At the PBE level, AlGa5P6 (Cm) shows a theoretical band gap of 1.64 eV.
According to PBE+D3, In3SbTe6 (R3m) has a theoretical band gap of 0.00 eV.
At the HSE06@PBE level, Sr2H2ClBr (P4mm) (at 12 GPa) shows a theoretical band gap of 4.18 eV.
According to HSE06, Ti2VS2Se4 (P3m1) has a theoretical band gap of 0.00 eV.
According to B3LYP, hexagonal perovskite RbNiCl3 has a theoretical band gap of 4.03 eV.
At the HSE06 level, Cu3TaSe3S (R3m) shows a theoretical band gap of 2.47 eV.
At the PBE0@PBE level, K3B2Nb3O12 (P31m) ((0001) biaxial strain, ε∥ = +2.4%, ε⊥ = 0) shows a theoretical band gap of 4.79 eV.
According to GW (G₀W₀@LDA), cubic SrTiO3 (Pm-3m) has a theoretical band gap of 3.47 eV. When it is measured, the band gap is 3.3 eV (perovskite).
At the HSE06@PBE level, AgP2 (P21/c) (under biaxial strain of +2% in the (001) plane) shows a theoretical band gap of 1.01 eV.
According to GW (G₀W₀@PBE), In2SeS (P-3m1) has a theoretical band gap of 1.16 eV.
At the mBJ level, MgScGaO4 (R3m) (+0.5% uniaxial strain along [0001]) shows a theoretical band gap of 5.33 eV.
At the r2SCANh level, Zr2S3Te (R-3m) shows a theoretical band gap of 0.22 eV.
According to WC, Ru4CSi3 (R3) (remark: doubtful: the gap is so narrow that the bands may be crossed or inverted) has a theoretical band gap of 0.05 eV.
At the PBEsol level, Ba10N5ClBr4 (R-3m) (uniaxial strain ∥ [11-20]: +2.25%, transverse dimensions constant) shows a theoretical band gap of 0.93 eV.
At the HSE06@PBE level, Li2CdSiS4 (I-4) shows a theoretical band gap of 4.15 eV. When Li2CdSiS4 (Pmn21) is measured, the band gap is 3.76 eV.
According to PBEsol0, ScCuS2 (P3m1) (-0.8% uniaxial strain along [0001]) has a theoretical band gap of 2.51 eV. In the lab, unstrained ScCuS2 (P3m1) shows a band gap of 2.05 eV (powder, diffuse reflection spectroscopy).
At the HSE06@PBE level, Na3BN2 (P21/c) (under biaxial strain of +1.6% in the (100) plane) shows a theoretical band gap of 2.80 eV.
At the rSCAN level, Cr2ZrTiN4 (Pmm2) (remark: doubtful) shows a theoretical band gap of 0.00 eV.
According to PBE0@PBE, Al3P2As (P3m1) (+0.75% uniaxial strain along [1-100]) has a theoretical band gap of 2.86 eV.
According to HSE06@PBE, CsLaMoO5 (P4/nmm) (external pressure of 6 GPa) has a theoretical band gap of 4.93 eV.
According to HSE06, SnSiC2 (P63mc) (P3m1 site ordering, fraction of unlike pairs = 50%) has a theoretical band gap of 2.43 eV.
At the r2SCAN+rVV10 level, WMoTeSe3 (P1) (+1% [001] uniaxial strain) shows a theoretical band gap of 0.90 eV.
At the PBE level, SnZrO3 (R3m) (-0.5% biaxial strain in the (0001) plane) shows a theoretical band gap of 2.78 eV.
At the r2SCAN+rVV10 level, bcc Ta shows a theoretical band gap of 0.00 eV. As measured, it has a band gap of 0 eV (a metal, no gap).
At the PBEsol level, Mn2Ni4MgGa (R-3m) shows a theoretical band gap of 0.00 eV.
At the LDA level, Li4PCl (R-3m) (under biaxial strain of -1% in the (0001) plane) shows a theoretical band gap of 0.57 eV.
According to PBEsol+U, HfVO4 (P-4m2) has a theoretical band gap of 0.20 eV.
According to HSE06@PBE, fluorite-type SiO2 (Fm-3m) has a theoretical band gap of 3.62 eV. As measured, SiO2 (quartz, P3121) has a band gap of 9.0 eV (approximate).
At the HSE06@PBE level, LiNbO3-type MgSiO3 (-2.4% [1-100] uniaxial strain) shows a theoretical band gap of 7.58 eV. In experiments on unstrained MgSiO3 (enstatite, Pbca), the band gap is 8.8 eV (300 K, normal-incidence specular reflectance).
According to GW (G₀W₀@PBE), CdZnSSe (Pmm2) (external pressure of 1.5 GPa) has a theoretical band gap of 1.89 eV. As measured, Cd0.5Zn0.5S0.5Se0.5 (wurtzite, P63mc) has a band gap of 2.45 eV (film, 300 K, optical transmission).
At the revPBE level, B2 YRh (Pm-3m) shows a theoretical band gap of 0.00 eV.
According to r2SCAN+D3(BJ), Na9Sn4 (Cmcm) has a theoretical band gap of 0.00 eV.